Simulation summary

When Cu2AgMg (space group I4/mmm) is calculated with HISS+SOC, the average DOS within approximately ±0.2 eV of the Fermi level is 0.233 states/eV per atom and the mean Fermi velocity ⟨vF⟩ is 14.94 10⁵ m/s. When Al2ZnZr (space group P4/mmm) (at 1.5 GPa) is calculated with HSE06 hybrid DFT (remark: without LO-TO splitting), the top zone-centre optical mode is 334 1/cm. When Pt3Ag (space group I4/mmm) is calculated with r2SCAN meta-GGA, the room-temperature resistivity is 22.9 uOhm cm. In experiments on unstrained ZnSe (F-43m), the volume is 22.76 Å³/atom (diffraction). When ZnSe (space group R3m) (-1% biaxial strain in the (0001) plane) is calculated with DFT (PBEsol), the average volume per atom is 22.1 A^3/atom. When K4Pd2Te3Se (space group Cm) is calculated with DFT (PBEsol) (remark: doubtful), the CBM effective mass is 0.39 m_0. When Si3CN4 (space group Pm) is calculated with r2SCAN+D3(BJ), the CBM effective mass is 0.52 m_0. We ran r2SCAN meta-GGA on Sn2PtCuSr (space group I-4m2) (on the lattice of SrCuPtGe2) and found that its average DOS within approximately ±0.2 eV of the Fermi level is 0.412 states/eV per atom, its intraband plasma frequency ωp (isotropic average) is 5.915 eV, its ab-plane unscreened plasma frequency is 5.695 eV, its free-carrier plasma energy in the c direction is 6.331 eV, its direction-averaged resistivity scaling figure of merit (ρ0λ) is 11.95 10⁻¹⁶ Ω m² and its in-plane ρ0 × λ (⊥ c) is 12.28 10⁻¹⁶ Ω m². In experiments on unstrained SiC (R3m), the volume is 10.33 Å³/atom (diffraction). We ran MEAM (force field) on 4H-SiC (-1% biaxial strain in the (11-20) plane) and found that its average volume per atom is 10.2 A^3/atom. We ran r2SCAN meta-GGA on V2TiSiC4 (space group P3m1) and found that its average DOS within approximately ±0.2 eV of the Fermi level is 0.464 states/eV per atom. When Sn3S2Se4 (space group P3m1) (-1% uniaxial strain along [0001]) is calculated with rVV10, the computed lowest direct band-gap energy E_dir is 0.481 eV. We ran DFT (PBEsol) on PdHfAg (space group P4/nmm) and found that its average volume per atom is 17.4 A^3/atom. When TiZrS4Br4 (space group C2) is calculated with MACE-MPA-0+D3(BJ) (machine-learned potential), the formation enthalpy is -1.29 eV/atom. When NbTaSi4 (space group Cm) is calculated with MS2 (remark: doubtful: it includes the strain energy of another functional's geometry), the formation enthalpy is 0.04 eV/atom. When Cu3W4 (space group P6/mmm) is calculated with LAK, the average DOS within approximately ±0.2 eV of the Fermi level is 0.766 states/eV per atom. We ran MACE-MPA-0 (machine-learned potential) on Ga4Al3P4As3 (space group R3m) and found that its formation enthalpy is -0.46 eV/atom. We ran DFT-LDA on Hg3MgS4 (space group P-43m) and found that its average volume per atom is 24.4 A^3/atom.